DFT results

When TaS2 (P63/mmc) is measured, the volume is 19.18 Å³/atom (diffraction). According to r2SCAN+D4, 2H-TaS2 (without spin polarization) has a volume per atom of 19.7 Å3/atom.